Simulation summary

With GGA-PBE, we obtain for a (0001)-oriented film of Pb (thickness: approx. 12 Å) (remark: doubtful) a density of states within about 0.2 eV of the Fermi level of 0.607 states/eV per atom.
When GaP (F-43m) is measured, the band gap is 2.25 eV (p-type). With GGA-PBEsol, we obtain for the (110) GaP surface (15.4 Å thin film) a calculated band gap of 1.0 eV.
Calculations on the P(S) defect in MoWS2Te2 (space group P-6m2, #187) (at a (0001) biaxial strain of -1.6% (ordered structure's axes), site fraction 1/8) with DFT-LDA (remark: doubtful) yield a calculated widest gap near the Fermi level of 0.315 eV.
Calculations on the neutral V(Se) defect (site 2 of 4) in MoSSe (space group P3m1, #156) (36-atom cell, μi = μi(pure element)) with MACE-MPA-0+D3(BJ) (machine-learned potential) yield a defect formation energy of 2.6 eV.
With DFT-LDA, we obtain for the (010) surface of Si2GeN4 (space group P21/m) (7.4 Å film) an ionization energy of 6.1 eV.
With PBE+D3(BJ), we obtain for an atomically thin sheet of HfSSe (space group P3m1, #156) (number of layers: 1) a calculated smallest direct gap of 1.603 eV.
Calculations on the (110) ZrHfO4 surface (space group I41/a, #88) (3.6 Å thin film) with RPBE yield an ionization energy of 5.9 eV.
When CdTe (F-43m) is measured, the shear modulus is 13.9 GPa (polycrystal), the Young's modulus is 36.52 GPa (cubic), the C11 is 53.3 GPa (zinc blende), the C12 is 37.4 GPa (single crystal, 300 K), the C44 is 19.9 GPa (cubic, single crystal) and the Poisson's ratio is 0.41 (zincblende). With GGA-PBE, we obtain for zinc-blende CdTe (space group F-43m) a shear modulus (Hill average) of 13.79 GPa, a Young's modulus (Hill average) of 36.68 GPa, an elastic constant C11 of 47.15 GPa, an elastic constant C12 of 30.23 GPa, an elastic constant C44 of 19.14 GPa and a Poisson's ratio (Hill average) of 0.330.
Calculations on Ag2Na4SbAs (space group Amm2, #38) with GGA-PBE yield an energy of formation of -0.4 eV/atom.
Calculations on the (010) surface of PtNiGeSi (space group P21/m) (3.6 Å film) with PET-OMat-S (machine-learned potential) yield a surface energy of 1.0 J/m2.
With GGA-PBEsol, we obtain for Nb2Cr2CN (space group P4mm) a volume of 11 Å³/atom.
Calculations on Li2SbNbO6 (space group Amm2, #38) with GGA-PBEsol yield a lattice constant a of 5.653 Å, a lattice constant b of 6.657 Å, a lattice constant c of 7.554 Å, a density of 3.792 g/cm³, a mean distance to the nearest neighbour of 1.901 Å and a shortest distance between two atoms of 1.776 Å.
With GGA-PBE, we obtain for NbTaN (space group P4/nmm, #129) a lowest optical phonon at the zone centre (negative if imaginary) of 96.66 cm⁻¹.
With GGA-PBEsol, we obtain for the (110) EuB6 surface (space group Pm-3m, #221) (5.8 Å thin film) a mean distance to the nearest neighbour of 1.845 Å, a distance between the film's outermost nuclei of 4.646 Å and a shortest distance between two atoms of 1.633 Å.
Calculations on ilmenite-type MnGeO3 (space group R-3, #148) with GGA-PBEsol (remark: doubtful) yield a calculated widest gap near the Fermi level of 1.096 eV and a calculated gap between filled and empty levels of 1.096 eV.
Calculations on the (10-10) Hf2CO surface (space group R-3m, #166) (4.7 Å thin film) with GGA-PBEsol yield a surface energy of 2.6 J/m2.
With GGA-PBE, we obtain for an atomically thin sheet of MoWTeS3 an energy of mixing from WMoTe4 and WMoS4 as such sheets of 29.12 meV/atom.
With DFT-LDA, we obtain for the P(S) defect (1-fold site) in a sheet of Bi2OS2 (12.5% P doping) (remark: doubtful) a work function of 5.3 eV.
With r²SCAN, we obtain for the neutral V(Ti) defect in TiSi2-type TiGe2 (36-atom supercell, Ge-rich conditions) a defect formation energy of 2.1 eV.
Calculations on the (110) CsCl-type AlNi surface (12.2 Å thin film) with GGA-PBEsol yield a density of states within about 0.2 eV of the Fermi level of 0.474 states/eV per atom.
Calculations on CaIn2 (space group P63/mmc) (under -2.4% of biaxial strain in the (0001) plane) with AM05 yield a density of states within about 0.4 eV of the Fermi level of 0.168 states/eV per atom.
Calculations on the (100) Ga2S2Se surface (space group Imm2, #44) (5.6 Å thin film) with DFT-LDA yield a calculated smallest direct gap of 1.583 eV.
Calculations on hexagonal La2O2S (space group P-3m1) with PBE0@PBE yield a calculated smallest direct gap of 5.506 eV.
Calculations on the neutral Sb(i) defect in BiSb3S3Te3 (space group P1, #1) (30-atom cell, μi = μi(pure element)) with DFT-LDA (remark: doubtful: it includes the strain energy of another functional's geometry) yield a defect formation energy of 1.9 eV.